Within WC, beta-cobalt is found to have a density of states within about 0.2 eV of the Fermi level of 1.148 states/eV per atom, a mean Fermi velocity of 3.756 10⁵ m/s, a spin polarisation near the Fermi level of -73.75 % and a largest spin moment on one atom of 1.692 μB. When Co (cubic close-packed (fcc), nanocrystalline, Fm-3m) is measured, the ordered moment is 1.8 μB (film, 21.6 nm, for Co, 300 K, SQUID magnetometry).

Within GGA-PBE, MoTiSi2 (space group Pmmm) is found to have a density of states within about 0.2 eV of the Fermi level of 0.566 states/eV per atom and a mean Fermi velocity of 4.778 10⁵ m/s.

Within GGA-PBEsol, Ag2TaTi (space group P4/mmm) is found to have a density of states within about 0.2 eV of the Fermi level of 1.014 states/eV per atom, a mean Fermi velocity of 4.192 10⁵ m/s and a largest spin moment on one atom of 0.000 μB.

ordered Sn0.5Ge0.25Si0.25 (space group Pmm2) (+0.5% (001) biaxial strain) was studied in GGA-PBEsol, where its density of states within about 0.2 eV of the Fermi level equals 0.057 states/eV per atom.

Within r²SCAN+D3(BJ), α-tin monoxide (-2% (001) biaxial strain) is found to have a density of states within about 0.2 eV of the Fermi level of 0.050 states/eV per atom and a mean in-plane stress, positive in tension of -4.033 GPa.

AlRu2Mo (space group Fm-3m) was studied in GGA-PBEsol, where its density of states within about 0.2 eV of the Fermi level equals 0.907 states/eV per atom, its mean Fermi velocity equals 2.546 10⁵ m/s, its shear modulus (Hill average) equals 96.28 GPa, its Young's modulus (Hill average) equals 257.8 GPa, its elastic constant C11 equals 359.3 GPa and its elastic constant C12 equals 219.6 GPa.

GaPdLi2 (space group F-43m) was studied in GGA-PBE, where its density of states within about 0.2 eV of the Fermi level equals 0.360 states/eV per atom and its mean Fermi velocity equals 8.636 10⁵ m/s.

Within r²SCAN, ordered Hf0.75Ti0.25N (space group Pm-3m) ([111] axis strained by +1.5%, remaining dimensions unchanged) is found to have a density of states within about 0.2 eV of the Fermi level of 0.382 states/eV per atom and a uniaxial stress, positive in tension of 6.822 GPa.

Within DFT-LDA, tungsten (space group Im-3m) is found to have a density of states within about 0.2 eV of the Fermi level of 0.464 states/eV per atom, a mean Fermi velocity of 8.418 10⁵ m/s, a shear modulus (Hill average) of 159.4 GPa, a Young's modulus (Hill average) of 413.3 GPa, an elastic constant C11 of 566.4 GPa and an elastic constant C12 of 223.1 GPa. Experiment gives it a shear modulus of 160 GPa (bcc, polycrystal), a Young's modulus of 407 GPa (bcc, 293 K), a C11 of 522.39 GPa (cubic, single crystal, 297 K) and a C12 of 198 GPa (cubic, single crystal, 293 K).

Within GGA-PBE, face-centered cubic palladium is found to have a density of states within about 0.2 eV of the Fermi level of 2.231 states/eV per atom, a mean Fermi velocity of 2.781 10⁵ m/s, a Drude plasma energy (mean over directions) of 7.034 eV and a resistivity times mean free path, ρλ (mean over directions) of 4.333 10⁻¹⁶ Ω m². As measured, it has a plasma energy of 6.5 eV (crystalline, Drude range up to 0.16 eV, damping 0.16 eV, optical).

CdNiSe2 (space group R3m) was studied in r²SCAN, where its density of states within about 0.2 eV of the Fermi level equals 0.454 states/eV per atom, its mean Fermi velocity equals 3.530 10⁵ m/s, its spin polarisation near the Fermi level equals -31.94 % and its largest spin moment on one atom equals 1.161 μB.

Within optB88-vdW, InAlNAs (space group R3m) (on the lattice of InGaNAs) is found to have a density of states within about 0.2 eV of the Fermi level of 0.298 states/eV per atom.

Within GGA-PBEsol, TaTiPb2O6 (space group P4/mmm) ([100] axis strained by +1%, remaining dimensions unchanged) is found to have a density of states within about 0.2 eV of the Fermi level of 0.296 states/eV per atom, a spin polarisation near the Fermi level of 17.23 %, an energy relative to the unstrained cell of 1.145 meV/atom and a uniaxial stress, positive in tension of 3.364 GPa.

NiRuSi4 (space group R-3m) (under 2.5 GPa) was studied in GGA-PBE, where its density of states within about 0.2 eV of the Fermi level equals 0.345 states/eV per atom.

Within DFT-LDA, C54 TiSi2 (space group Fddd) is found to have a density of states within about 0.2 eV of the Fermi level of 0.376 states/eV per atom.

Cu4MgS4Se (space group R3m) was studied in PW91, where its density of states within about 0.2 eV of the Fermi level equals 0.809 states/eV per atom.

indium suboxide (space group Pn-3m) was studied in r²SCAN+D4, where its density of states within about 0.2 eV of the Fermi level equals 0.405 states/eV per atom, its elastic constant C11 equals 90.33 GPa, its elastic constant C12 equals 52.15 GPa and its elastic constant C44 equals -6.27 GPa.

Within r²SCAN, WCaO3 (space group Pm-3m) is found to have a density of states within about 0.2 eV of the Fermi level of 0.321 states/eV per atom, a shear modulus (Hill average) of 56.05 GPa, a Young's modulus (Hill average) of 154.8 GPa, an elastic constant C11 of 427.4 GPa, an elastic constant C12 of 110.5 GPa and an elastic constant C44 of 22.98 GPa.

BiCuAgPd (space group P3m1) was studied in LAK, where its density of states within about 0.2 eV of the Fermi level equals 0.360 states/eV per atom.

Within r²SCAN, TiNbCo6 (space group P4/mmm) is found to have a density of states within about 0.2 eV of the Fermi level of 0.798 states/eV per atom.

TaNbC (space group P3m1) (+1.5% biaxial strain in the (0001) plane, other dimensions held) was studied in DFT-LDA, where its density of states within about 0.2 eV of the Fermi level equals 0.340 states/eV per atom, its energy relative to the unstrained cell equals 12.42 meV/atom and its mean in-plane stress, positive in tension equals 9.246 GPa.

Within r²SCAN+rVV10, MoNbN2 (space group P-6m2) (under 2.5 GPa) is found to have a density of states within about 0.2 eV of the Fermi level of 0.431 states/eV per atom and a mean Fermi velocity of 5.001 10⁵ m/s.

A sheet of TiOBr was studied in GGA-PBEsol, where its density of states within about 0.2 eV of the Fermi level equals 0.518 states/eV per atom.

Within WC, PtMo (space group P-3m1) (at the lattice parameters of MoRu) is found to have a density of states within about 0.2 eV of the Fermi level of 1.110 states/eV per atom.

ordered W0.4Mo0.6 (space group R-3m) (under 2.5 GPa) was studied in rSCAN, where its density of states within about 0.2 eV of the Fermi level equals 0.725 states/eV per atom.

Within r²SCAN, Co2Ru2WTa (space group Imm2) is found to have a density of states within about 0.2 eV of the Fermi level of 0.956 states/eV per atom, a spin polarisation near the Fermi level of -3.47 % and a largest spin moment on one atom of 1.548 μB.

Within r²SCAN, TaTi3Si4 (space group Pmmm) (+1.5% biaxial strain in the (001) plane) is found to have a density of states within about 0.2 eV of the Fermi level of 0.563 states/eV per atom, an energy relative to the unstrained cell of 3.059 meV/atom and a mean in-plane stress, positive in tension of 2.330 GPa.

ordered Ta0.5Nb0.5N (space group Pmm2) was studied in r²SCAN, where its density of states within about 0.2 eV of the Fermi level equals 0.048 states/eV per atom.

Within LAK, NbV (space group Cmmm) (+2.4% biaxial strain in the (010) plane, other dimensions held) is found to have a density of states within about 0.2 eV of the Fermi level of 1.680 states/eV per atom, a mean Fermi velocity of 3.709 10⁵ m/s, an energy relative to the unstrained cell of 19.55 meV/atom and a mean in-plane stress, positive in tension of 7.665 GPa.

Within GGA-PBEsol, body-centered tetragonal indium is found to have a density of states within about 0.2 eV of the Fermi level of 0.470 states/eV per atom, a mean Fermi velocity of 14.83 10⁵ m/s, an elastic constant C11 of 41.56 GPa, an elastic constant C12 of 47.24 GPa, an elastic constant C13 of 42.07 GPa and an elastic constant C33 of 44.24 GPa. In experiments on it, the C11 is 45.2 GPa (tetragonal, single crystal), the C12 is 39.5 GPa (single crystal, 293 K), the C13 is 41.51 GPa (bct, single crystal, 300 K) and the C33 is 44.4 GPa (single crystal, 293 K).

Within PW91, TaHfN2 (space group P-6m2) (under 6 GPa) is found to have a density of states within about 0.2 eV of the Fermi level of 0.315 states/eV per atom and a mean Fermi velocity of 5.003 10⁵ m/s.

An atomically thin sheet of PtNbS2Se2 was studied in GGA-PBEsol, where its density of states within about 0.2 eV of the Fermi level equals 0.511 states/eV per atom.